Compound  Symmetry  System  Method  Remark  Result  expt.
orthorhombic Mo2C  -  -  r2SCAN  -  bulk modulus B0 308 GPa  bulk modulus = 307 GPa (by high-pressure x-ray diffraction)
sulvanite Cu3NbTe4  P-43m, no. 215  -  r2SCAN  -  E_form -0.36 eV per atom  -
V3Mn5Si16  P2_1/m, no. 11  (010) face  r2SCAN  -  work function φ 4.85 eV  -
NiCo3Ge6Te6  R-3, no. 148  (01-12) face  r2SCAN  -  surface energy per unit area 0.77 J/m²  -
Ba2LaFe3O8  P4/mmm, no. 123  interstitial O (O_i)  r²SCAN+U  -  binding energy of a single interstitial O atom 0.28 eV; relaxation volume of one O interstitial -3.5 Å3; net cell magnetic moment change ΔM for one added O atom 0.01 μ_B; magnitude of the volume change on inserting one O atom 3.5 Å3  -
AgMg2InTe4  P-42m, no. 111  -  r2SCAN  -  volume per atom 33.9 Å^3/atom  -
Sr5Cu12MnSi6Se24  C2  -  r²SCANh  the magnetic order is undecided  net magnetization 0.10 μ_B/atom  -
PrIrTe  F-43m  -  r²SCAN+rVV10  4f levels left out  theoretical bandgap energy 0.00 eV  -
Ni8O7  P-3m1, no. 164  -  r2SCAN  -  net magnetization 0.04 μ_B/atom  -
Co3Sb4O6F6  R3, no. 146  -  r²SCAN+U  -  net magnetization 0.00 μ_B/atom  -
ordered Ga0.5Al0.5GeTe0.5Se0.5  R3m, no. 160  -  HSE06  -  theoretical bandgap energy 1.29 eV  -
KTmZrSe4  P2_1/c, no. 14  -  r²SCAN+rVV10  -  density ρ 5.54 g/cm3; energy above the convex hull of competing phases 11 meV/atom  -